crystal	symmetry	system	experiment	theory	result
Zr4CrN5	R-3m	-	-	DFT-r2SCAN	lattice constant a 3.203 Å; lattice constant c 38.59 Å; density 7.077 g/cm³; mean distance to the nearest neighbour 2.236 Å
ZrTe	P-6m2	-1.5% axial strain in the [1-100] direction	unstrained ZrTe (P-6m2): a = 3.76, c = 3.86 Å (diffraction)	DFT-r2SCAN	lattice constant a 3.769 Å; lattice constant c 3.884 Å; density 7.533 g/cm³; mean distance to the nearest neighbour 2.918 Å; shortest distance from Te to its first shell of neighbours 2.918 Å; longest distance from Te to its first shell of neighbours 2.927 Å